Computed values

At the r2SCAN+rVV10 level, the (11-1) surface of HgGeSe (space group P21/m) (remark: perhaps lowered by a distortion) shows a surface energy of 0.38 J/m2.
At the DFT-r2SCAN level, InZn$_2$Co (space group P2$_1$, #4) shows a volume of 16.2 Å³/atom.
At the DFT-r2SCAN level, OsSr$_3$LiO$_6$ (space group R$\bar{3}$c, #167) shows a formation energy of -2.48 eV/atom.
Experimentally, BaNiO3 (P63/mmc) has a volume of 13.20 Å³/atom (diffraction). At the DFT-r2SCAN level, 2H-barium nickelate (space group P6$_3$/mmc, #194) shows a volume of 13.2 Å³/atom.
According to DFT-r2SCAN, Li3BaHoO4 (space group Pc) (remark: 4f moments left out) has a net magnetic moment of 0.00 μB/atom.
According to DFT-r2SCAN, Mn3MoN4 (space group I-42m) has a density of 5.36 g/cm³, an energy above competing phases of 16 meV/atom and a cohesive energy of 4.91 eV/atom.
According to r2SCAN+rVV10, PtZnS$_2$ (space group P2/m, #10) has a density of 6.92 g/cm³, an energy above competing phases of 61 meV/atom and a cohesive energy of 4.17 eV/atom.
At the r2SCAN+U level, FeNi$_6$O$_7$ (space group R$\bar{3}$, #148) shows a calculated band gap of 2.23 eV.
According to DFT-r2SCAN, MoTl$_2$O$_6$ (space group P2$_1$/c, #14) has a net magnetic moment of 0.00 μB/atom.
According to DFT-r2SCAN, Mn8Si (space group I4/mmm) has a net magnetic moment of 0.00 μB/atom.
At the DFT-r2SCAN level, SnFeV (space group Cm, #8) shows a volume of 15.5 Å³/atom.
According to DFT-r2SCAN, Co$_2$AsP (space group P2$_1$/m, #11) has a largest atomic moment of 0.35 μB and a size of the spin polarisation at Fermi level of 48 %.
At the the RPA on formation and cohesion (on r2SCAN's orbitals) level, chalcopyrite BeCN$_2$ (space group I$\bar{4}$2d, #122) shows a formation energy by the RPA of -0.45 eV per atom and a cohesive energy by the RPA of 5.41 eV per atom.
At the DFT-r2SCAN level, W$_3$SiN$_6$ (space group P3, #143) shows a density of 10.25 g/cm³, an energy above competing phases of 18 meV/atom, a cohesive energy of 6.45 eV/atom and a states at Fermi level of 0.01 per eV per atom.
At the DFT-r2SCAN level, V$_3$BaNS$_4$ (space group P2$_1$/c, #14) shows a density of 3.97 g/cm³, an energy above competing phases of 81 meV/atom and a cohesive energy of 5.10 eV/atom.
According to DFT-HSE06, LiSi2BN4 (space group I-4) has a calculated least direct gap of 4.53 eV.